Calculated properties

Compound, Symmetry, System, lab value, Theory, Remark, Result
mawbyite (H2PbFe2As2O10), -, ferromagnetically ordered, -, DFT-LDA, doubtful: the gap is so narrow that the bands may be crossed or inverted, calculated bandgap energy 0.05 eV
Ag1 I2 Tl1, P4/mmm, -, -, MACE-MPA-0 (machine-learned potential), -, E_form -0.37 eV atom⁻¹
Mn2PCl, P4mm, -, -, TPSS, doubtful: it includes the strain energy of another functional's geometry, E_form -0.22 eV atom⁻¹
Hf1 Nb1 O4, P-4m2, under uniaxial strain of +1.2% in the [001] direction, -, GGA-PBEsol, -, electronic density of states near the Fermi level (within about 0.2 eV) 0.647 states/eV per atom; energy difference ΔE with respect to the unstrained lattice 1.150 meV/atom; tension-positive uniaxial stress 3.496 GPa
Nb1 O5 Ta1, Cmcm, -, -, vdW-DF-cx, -, calculated bandgap energy 1.18 eV
CaF2-type CoSi2, -, -, -, GGA-PBE, -, lowest zone-center optical phonon frequency (negative if imaginary) 325.3 cm^-1
Al1 B2 N3, Cm, under uniaxial strain of +2% in the [001] direction, -, r²SCAN, -, volume per atom 8.7 Å³/atom
Fe1 Mn1 Sn1, P6_3/mmc, -, -, GGA-PBE, -, electronic density of states near the Fermi level (within about 0.2 eV) 1.167 states/eV per atom; DOS spin polarization near EF -48.28 %; largest single-site spin moment (m_max) 2.717 Bohr magnetons
W, -, "-4.5% (001) biaxial strain, out-of-plane dimension fixed", -, WC, -, electronic density of states near the Fermi level (within about 0.2 eV) 0.473 states/eV per atom; average vF 8.868 10⁵ m/s
Ge1 O8 Ti3, Cm, -, -, GGA-PBE, -, volume per atom 11.9 Å³/atom
hexagonal diamond Sn, P63/mmc, -, "Sn (I41/amd): volume = 27.06 Å³/atom (298 K, diffraction)", DFT-LDA, -, volume per atom 34.3 Å³/atom
BiSbS3, -, sheet, -, r2SCAN+D4, doubtful, EA 5.21 eV
Ge2 Hf1 Si2 Ti1, F222, ε_biax = +1.2% in the (001) plane, -, GGA-PBE, -, calculated bandgap energy 0.00 eV
Ge1 Se2, P-3m1, -, -, PBE+D3(BJ), without LO-TO splitting, highest Γ-point phonon frequency 275 cm^-1
B1 N1, P-6m2, ε_biax = -0.8% in the (0001) plane, -, DFT-LDA, -, "energy difference ΔE with respect to the unstrained lattice 3.963 meV/atom; average in-plane normal stress (+ tensile, − compressive) -9.275 GPa"
Br3 Ca1 Na1, Pm-3m, -, -, GW (G0W0@LDA), -, calculated minimum direct band gap 5.510 eV
Li2ZrTeO6, R3, -1.6% biaxial strain in the (0001) plane, unstrained Li2ZrTeO6 (R3): band gap = 4.06 eV, PBE0, -, calculated bandgap energy 5.42 eV
Al6 As1 P5, P3m1, ε_biax = +2% in the (0001) plane, -, GW (G0W0@PBE), -, calculated minimum direct band gap 2.937 eV
Al3 C5 Ti3, P6_3/mmc, "+2% (0001) biaxial strain, out-of-plane dimension fixed", -, PET-OMat-S (machine-learned potential), -, "energy difference ΔE with respect to the unstrained lattice 13.57 meV/atom; average in-plane normal stress (+ tensile, − compressive) 9.778 GPa"
C5 Si3, P-43m, -, -, SevenNet-l3i5 (machine-learned potential), -, volume per atom 9.4 Å³/atom
NiClI, -, sheet, -, vdW-DF2, doubtful, VBM depth below vacuum 6.61 eV
CsPdNiF5, Imma, -, -, PBE+U, -, net spin moment 0.00 Bohr magnetons per atom
rock-salt ScP, Fm-3m, -, -, GGA-PBEsol, -, total density of states (TDOS) at EF 0.126 states/eV per atom; G_VRH 67.57 GPa; VRH Young's modulus 166.8 GPa; c11 241.7 GPa; c12 35.76 GPa; c44 50.64 GPa
Ge2 Pb1 Se3, P-3m1, same cell size and shape as PbSn2Se3, -, r²SCAN, -, calculated minimum direct band gap 0.570 eV
ordered Mg0.5Zn0.5O, P3m1, under uniaxial strain of -1% in the [0001] direction, -, GGA-PBEsol, -, lattice parameter a 3.278 Å; length of lattice vector c 5.079 Å; crystal density 4.276 g/cm³; average nearest-neighbor distance 1.972 Å; minimum first-shell coordination distance d_min of O 1.964 Å; longest O–neighbour distance in the first coordination sphere 1.987 Å
Pb1 S4 Zr1, P3m1, -, -, DFT-LDA, doubtful: it includes the strain energy of another functional's geometry, E_form -0.88 eV atom⁻¹
Mo1 Ru1, P4/mmm, -, -, SevenNet-l3i5 (machine-learned potential), -, E_form 0.06 eV atom⁻¹
WAs2, C2/m, -0.8% biaxial strain in the (010) plane, -, r²SCAN, -, electronic density of states near the Fermi level (within about 0.2 eV) 0.377 states/eV per atom
Ag1 Mo2 Pt1, Pmm2, -, -, PET-OMAD-S (machine-learned potential), -, E_form 0.11 eV atom⁻¹
Se, C2/m, -, Se (P21/c): volume = 30.28 Å³/atom (diffraction), MACE-MPA-0 (machine-learned potential), doubtful: it relaxed to a cell whose proportions differ from the given one's by over 8%, volume per atom 23.5 Å³/atom
pyrochlore La2Ti2O7, Fd-3m, ε_biax = +2% in the (110) plane, "La2Ti2O7 (P21): optical gap = 4.05 eV (from a Tauc plot, at an unstated temperature, by diffuse reflectance, on a powder)", r²SCAN, -, calculated bandgap energy 3.15 eV
ordered AlP0.25As0.75, Cm, -, -, PBE0@PBE, -, calculated bandgap energy 3.02 eV